According to r2SCAN+rVV10, SnFeNiMgSe$_{4}$ in Pm has a V/N of 22 Å3/atom.
At the r2SCAN+rVV10 level, Bi$_{4}$GaZn$_{3}$Y in I4mm shows a V/N of 25 Å3/atom.
At the r2SCAN level, Mg2SiB48C2 in C222 shows a V/N of 7 Å3/atom.
According to r2SCAN, WNbSrTe$_{5}$ in P-1 has a V/N of 29 Å3/atom.
At the r2SCAN level, Hf2Zr2Mo3Mn5 in P-6m2 shows a V/N of 17 Å3/atom.
According to r2SCAN+rVV10, HgWI6 in P-1 (no spin) has a V/N of 40 Å3/atom.
According to r2SCAN, AgTi$_{5}$Ca in P6/mmm has a V/N of 20 Å3/atom.
According to r2SCAN, Au$_{3}$Ir$_{2}$ in P4/nmm has a V/N of 16 Å3/atom.
At the r2SCAN level, Bi$_{3}$O$_{2}$SeSCl in I4mm shows a V/N of 22 Å3/atom.
At the r2SCAN+U level, NiLu$_{2}$O$_{4}$ in Pnma shows a V/N of 12 Å3/atom.
According to r2SCAN+U, Mn$_{2}$CuSrO$_{5}$ in Pnma has a V/N of 12 Å3/atom.
At the r2SCAN+U+rVV10 level, PdFeBi$_{2}$O$_{6}$ in P-1 shows a V/N of 15 Å3/atom.
According to r2SCAN, Ti$_{2}$HfN$_{4}$ in C2/c has a V/N of 11 Å3/atom.
According to r2SCAN, GdIrO3 in I4/mmm has a V/N of 13 Å3/atom.
At the r2SCAN+U level, V$_{2}$Fe$_{3}$O$_{8}$ in Cmc2$_{1}$ shows a V/N of 11 Å3/atom.
At the r2SCAN+rVV10 level, NbSn$_{3}$Te$_{5}$ in P3 shows a V/N of 31 Å3/atom.
At the r2SCAN level, W$_{2}$V in Fmmm shows a V/N of 15 Å3/atom.
At the r2SCAN level, AlSc$_{2}$N$_{3}$ in Pnma shows a V/N of 13 Å3/atom.
In the lab, LiSiBO4 (I-4) shows a volume of 9.29 Å³/atom (diffraction). At the r2SCAN level, LiSiBO$_{4}$ in Pc shows a V/N of 9 Å3/atom.
At the r2SCAN level, Ti$_{18}$BaN$_{18}$ in Cmmm (ISPIN = 1) shows a V/N of 11 Å3/atom.
In the lab, SiO2 (P3121) shows a volume of 12.58 Å³/atom (diffraction). At the r2SCAN+rVV10 level, SiO$_{2}$ in P3$_{1}$21 shows a V/N of 12 Å3/atom.
At the r2SCAN level, BaY2Mg2C3 in P-1 shows a V/N of 23 Å3/atom.
According to r2SCAN+rVV10, SnCu$_{2}$PS$_{4}$F in I-4 has a V/N of 19 Å3/atom.
At the r2SCAN level, BiAcOF$_{4}$ in P3m1 shows a V/N of 16 Å3/atom.